First-principles data

Experimentally, K2As2SnS6 (P-3) has a band gap of 1.89 eV (powder, diffuse reflectance). When K2As2SnS6 (space group P-3) is calculated with r2SCAN+rVV10, the calculated maximum bandgap in the neighbourhood of the Fermi energy is 1.584 eV and the calculated energy of the lowest unoccupied state relative to the highest occupied state is 1.584 eV.
We ran PBE0 on a Bi<sub>Ge</sub> center (4-fold site) in ordered Ge<sub>1.5</sub>Si<sub>1.5</sub>N<sub>4</sub> (space group Imm2, no. 44) (1 in 6) and found that its calculated maximum bandgap in the neighbourhood of the Fermi energy is 1.446 eV and its calculated energy of the lowest unoccupied state relative to the highest occupied state is 0.000 eV.
Experimentally, In2O3 (R-3c) has a band gap of 3.0 eV (corundum type, approximate). When corundum-type In<sub>2</sub>O<sub>3</sub> is calculated with DFT (r2SCAN), the calculated maximum bandgap in the neighbourhood of the Fermi energy is 1.764 eV and the calculated energy of the lowest unoccupied state relative to the highest occupied state is 1.764 eV.
In the lab, undoped SrTiO3 (cubic perovskite, Pm-3m) shows a band gap of 3.1 eV. When a N<sub>O</sub> center in tausonite (SrTiO<sub>3</sub>) (8.33% N) is calculated with DFT (PBEsol), the calculated maximum bandgap in the neighbourhood of the Fermi energy is 1.282 eV and the calculated energy of the lowest unoccupied state relative to the highest occupied state is 0.000 eV.
We ran MS2 on Ge5Si (space group P21) and found that its calculated maximum bandgap in the neighbourhood of the Fermi energy is 0.758 eV and its calculated energy of the lowest unoccupied state relative to the highest occupied state is 0.758 eV.
Experiment gives undoped LiBO2 (P21/c) an optical gap of 7.56 eV (vacuum-UV transmission cutoff). When a neutral H<sub>i</sub> center in gamma-LiBO<sub>2</sub> (32-atom cell) is calculated with DFT (r2SCAN) (remark: doubtful), the calculated maximum bandgap in the neighbourhood of the Fermi energy is 3.007 eV.
When SiGe<sub>2</sub>N<sub>4</sub> (space group P2<sub>1</sub>/m, no. 11) is calculated with hybrid DFT (HSE06), the calculated maximum bandgap in the neighbourhood of the Fermi energy is 4.516 eV and the calculated energy of the lowest unoccupied state relative to the highest occupied state is 4.516 eV.
We ran HSE06@PBE on a neutral Sb<sub>Al</sub> center in InAl<sub>2</sub>AsSb<sub>2</sub> (space group I-4m2, no. 119) (30-atom cell) and found that its calculated maximum bandgap in the neighbourhood of the Fermi energy is 0.776 eV and its calculated energy of the lowest unoccupied state relative to the highest occupied state is 0.776 eV.
When a neutral V<sub>O</sub> center (site 7 of 8) in ordered Mg<sub>0.125</sub>Cd<sub>0.375</sub>Zn<sub>0.5</sub>O (space group P3m1, no. 156) (48-atom cell) is calculated with PBE0@PBE, the calculated maximum bandgap in the neighbourhood of the Fermi energy is 1.359 eV and the calculated energy of the lowest unoccupied state relative to the highest occupied state is 1.359 eV.
We ran hybrid DFT (HSE06) on a H<sub>O</sub> center (site 3 of 4) in ordered K<sub>0.5</sub>Rb<sub>0.5</sub>AlGeO<sub>4</sub> (space group P3, no. 143) (12.5% H) and found that its calculated maximum bandgap in the neighbourhood of the Fermi energy is 2.478 eV, its calculated energy of the lowest unoccupied state relative to the highest occupied state is 1.296 eV, its total magnetization of the cell is 1 μB and its maximum spin magnetic moment on a single atom is 0.305 μB.
We ran DFT (LDA) on a Si<sub>Ga</sub> center (site 3 of 3) in ordered Ga<sub>0.75</sub>Al<sub>0.25</sub>P<sub>0.5</sub>As<sub>0.5</sub> (space group Pm, no. 6) (under +1.6% of biaxial strain in the (001) plane (on the ordered crystal's own axes), 16.7% Si) and found that its calculated maximum bandgap in the neighbourhood of the Fermi energy is 0.557 eV and its calculated energy of the lowest unoccupied state relative to the highest occupied state is 0.000 eV.
We ran PBE+D3(BJ) on a neutral O<sub>i</sub> center in ordered WS<sub>1.5</sub>Se<sub>0.5</sub> (space group P3m1, no. 156) (36-atom cell) and found that its calculated maximum bandgap in the neighbourhood of the Fermi energy is 0.361 eV and its calculated energy of the lowest unoccupied state relative to the highest occupied state is 0.361 eV.
When undoped GeTe (R3m) is measured, the optical gap is 0.5 eV. When a neutral V<sub>Te</sub> center in α-GeTe (space group R3m, no. 160) (under +1.6% of biaxial strain in the (0001) plane, 32-atom cell) is calculated with vdW-DF, the calculated maximum bandgap in the neighbourhood of the Fermi energy is 0.516 eV and the calculated energy of the lowest unoccupied state relative to the highest occupied state is 0.516 eV.
When Ge substituting for Ga (site 2 of 4) in Ga4SeS3 (space group P3m1) (1 in 16) is calculated with PBE+D3(BJ) (remark: doubtful: the moment doesn't fit the electron count, so bands are partly filled on this k-mesh), the calculated maximum bandgap in the neighbourhood of the Fermi energy is 0.267 eV and the calculated energy of the lowest unoccupied state relative to the highest occupied state is 0.000 eV.
We ran DFT (LDA) on ordered Mg<sub>0.25</sub>Cd<sub>0.5</sub>Zn<sub>0.25</sub>Te (space group I-4, no. 82) and found that its calculated maximum bandgap in the neighbourhood of the Fermi energy is 0.865 eV and its calculated energy of the lowest unoccupied state relative to the highest occupied state is 0.865 eV.
When a P<sub>O</sub> center in a sheet of tungsten oxide WO<sub>2</sub> (12.5% P) is calculated with DFT (r2SCAN), the calculated maximum bandgap in the neighbourhood of the Fermi energy is 1.171 eV and the calculated energy of the lowest unoccupied state relative to the highest occupied state is 0.000 eV.
When the silver zinc indium selenide AgZn<sub>2</sub>InSe<sub>4</sub> (space group P1, no. 1) is calculated with HSE03, the calculated maximum bandgap in the neighbourhood of the Fermi energy is 0.677 eV and the calculated energy of the lowest unoccupied state relative to the highest occupied state is 0.677 eV.
In experiments on Al2O3 (hR10, R-3c), the band gap is 8.7 eV (ceramic, >99% purity). When the aluminum oxide Al<sub>2</sub>O<sub>3</sub> (space group R-3, no. 148) is calculated with PBE0, the calculated maximum bandgap in the neighbourhood of the Fermi energy is 8.514 eV and the calculated energy of the lowest unoccupied state relative to the highest occupied state is 8.514 eV.
When CoCO<sub>3</sub> (space group R-3c, no. 167) is calculated with mBJ (remark: not the ground state), the calculated maximum bandgap in the neighbourhood of the Fermi energy is 4.480 eV and the calculated energy of the lowest unoccupied state relative to the highest occupied state is 4.480 eV.
When a neutral O<sub>i</sub> center in LaYH<sub>6</sub>O<sub>6</sub> (space group P-6, no. 174) (28-atom cell) is calculated with rVV10, the calculated maximum bandgap in the neighbourhood of the Fermi energy is 3.969 eV and the calculated energy of the lowest unoccupied state relative to the highest occupied state is 3.969 eV.
We ran rVV10 on PbSi<sub>5</sub>C<sub>6</sub> (space group P3m1, no. 156) and found that its calculated maximum bandgap in the neighbourhood of the Fermi energy is 0.279 eV and its calculated energy of the lowest unoccupied state relative to the highest occupied state is 0.279 eV.
We ran DFT (PBE) on a Zr<sub>Y</sub> center in yttrium scandium indium nitride YSc<sub>2</sub>In<sub>2</sub>N<sub>5</sub> (space group R3m, no. 160) (1 in 4) and found that its calculated maximum bandgap in the neighbourhood of the Fermi energy is 1.046 eV and its calculated energy of the lowest unoccupied state relative to the highest occupied state is 0.000 eV.
When a neutral V<sub>Ta</sub> center in TaSbO<sub>5</sub> (space group C2/m, no. 12) (28-atom cell) is calculated with DFT (PBE) (remark: doubtful: the moment doesn't fit the electron count, so bands are partly filled on this k-mesh), the calculated maximum bandgap in the neighbourhood of the Fermi energy is 1.613 eV and the calculated energy of the lowest unoccupied state relative to the highest occupied state is 0.000 eV.
We ran HSE06@PBE on a neutral V<sub>O</sub> center (next to 1 Hf and 2 Sn) in HfSn<sub>2</sub>GeO<sub>8</sub> (space group Immm, no. 71) (24-atom cell) and found that its calculated maximum bandgap in the neighbourhood of the Fermi energy is 1.253 eV and its calculated energy of the lowest unoccupied state relative to the highest occupied state is 1.253 eV.